Calculations on a sheet of WMoS4 (+0.75% biaxial strain in its plane) with DFT-HSE06 yield a computed E_gap of 2.11 eV.

With DFT-PBEsol, we obtain for wurtzite BeTe (under biaxial strain of -1.5% in the (0001) plane) a lowest zone-center optical phonon frequency (negative if imaginary) of 65.56 cm-1 and an ε_∞ (isotropic average) of 7.560. Experimentally, unstrained BeTe (zinc blende, F-43m) has an electronic permittivity of 7 (298 K, infrared reflection).

With DFT-r2SCAN, we obtain for CdMg3O6Zn2 (space group Pm, no. 6) (under uniaxial strain of -2.4% in the [010] direction, other dimensions fixed) a mean nearest-neighbour distance of 1.970 Å, a shortest center-to-vertex distance in the Mg coordination polyhedron of 1.936 Å and a longest Mg bond length in the first coordination shell of 1.988 Å.

Calculations on AlBGa2N4 (space group P3m1, no. 156) with GW (G0W0@PBE) yield a computed E_gap of 4.43 eV.

With DFT-r2SCAN, we obtain for Te (space group P3221) (at 4 GPa) (remark: doubtful) a ΔH relative to Pm-3m of -38.01 meV/atom.

With DFT-r2SCAN, we obtain for NaCl-type SZr an electronic DOS in a window of about ±0.2 eV centered on the Fermi energy of 0.621 states/eV per atom and an average Fermi velocity of 8.372 10⁵ m/s.

Calculations on AlN4Nb3 (space group Pm-3m, no. 221) with DFT-r2SCAN yield a computed E_gap of 0.00 eV.

With PET-OMat-S (machine-learned potential), we obtain for FePdZr (space group Imma, no. 74) a lowest zone-center optical phonon frequency (negative if imaginary) of 43.36 cm-1.

Calculations on N8PbSi5 (space group Pm, no. 6) with DFT-PBEsol yield a mean atomic volume of 11.4 Å³ per atom.

Calculations on CoCu3Ti2W2 (space group I4mm, no. 107) with EAM (force field) (remark: doubtful: it relaxed to a cell whose proportions differ from the given one's by over 8%) yield a bulk modulus B of 161 GPa.

Calculations on S3Sr2Zn (space group Pnma, no. 62) with AM05 yield a computed smallest direct gap of 2.426 eV.

With DFT-PBEsol, we obtain for zinc-blende SZn (space group F-43m, no. 216) an a-axis lattice constant of 5.351 Å, a ρ of 4.224 g/cm^3 and a mean nearest-neighbour distance of 2.317 Å. Measurements on it find a = 5.41 Å (cubic (c-SZn)) and a density of 4.09 g/cm³ (β, 300 K).

Calculations on CoNi2RuSi8 (space group P2/m, no. 10) with DFT-PBE yield a shortest center-to-vertex distance in the Si coordination polyhedron of 2.299 Å and a longest Si bond length in the first coordination shell of 2.960 Å.

With DFT (LDA), we obtain for Ge3O6Ti (space group P4/mmm, no. 123) a computed smallest direct gap of 1.767 eV.

With PET-OMAD-S+D3(BJ) (machine-learned potential), we obtain for GaS (space group R3m) (+1.2% uniaxial strain along [0001]) a mean atomic volume of 20.4 Å³ per atom. In the lab, unstrained GaS (P63/mmc) shows a volume of 21.57 Å³/atom (diffraction).

With Stillinger-Weber (force field), we obtain for SeTe3Zn4 (space group I-42m, no. 121) (remark: without LO-TO splitting) a highest Γ-point phonon frequency of 305 cm-1.

Calculations on Ge3La3Sc (space group P-6m2, no. 187) (at 4.5 GPa) with DFT (LDA) yield an a-axis lattice constant of 4.547 Å, a lattice constant c of 9.828 Å, a ρ of 6.414 g/cm^3, a mean nearest-neighbour distance of 2.875 Å, a shortest center-to-vertex distance in the La coordination polyhedron of 2.951 Å and a longest La bond length in the first coordination shell of 3.281 Å.

With DFT-r2SCAN, we obtain for rock-salt PbSe (space group Fm-3m, no. 225) a longitudinal sound speed in the polycrystalline material of 3.363 km s⁻¹, an isotropic aggregate V_S of 1.916 km s⁻¹ and a Debye temperature (elastic) of 205.5 K. Experiment gives it a longitudinal speed of sound of 3220 m/s (NaCl type), a transverse speed of sound of 1760 m/s (NaCl type) and a Debye temperature of 138 K (200 K, calorimetric).

With DFT (LDA), we obtain for NbWS2Se2 (space group Pm) (+1.5% uniaxial strain along [010], other dimensions held) a computed E_gap of 0.00 eV.

With rev-vdW-DF2, we obtain for HfSSe (space group P2/m) (-1% uniaxial strain along [001]) a strain energy of 0.934 meV/atom and a σ_uniaxial (tensile > 0) of -1.261 GPa.

Calculations on Ge3SiSn4 (space group P3m1, no. 156) (+3.6% shear, axes [0001] and [11-20]) with DFT-r2SCAN yield a computed E_gap of 0.00 eV.

Calculations on HfO8TiZr2 (space group C222, no. 21) (uniaxial strain ε = -0.8% along [001]) with DFT-r2SCAN yield a mean atomic volume of 13.5 Å³ per atom.

With DFT-r2SCAN, we obtain for GaInO3 (space group Cm, no. 8) (under uniaxial strain of -3.6% in the [010] direction, other dimensions fixed) a computed E_gap of 1.84 eV. In the lab, unstrained GaInO3 (β-Ga2O3 type, C2/m) shows a band gap of 3.3 eV (approximate).

Calculations on Ag3InNi2 (space group P-6m2, no. 187) (+2% biaxial (0001) strain at constant perpendicular cell length) with DFT-r2SCAN yield a mean nearest-neighbour distance of 2.711 Å, a shortest center-to-vertex distance in the In coordination polyhedron of 2.645 Å and a longest In bond length in the first coordination shell of 2.958 Å.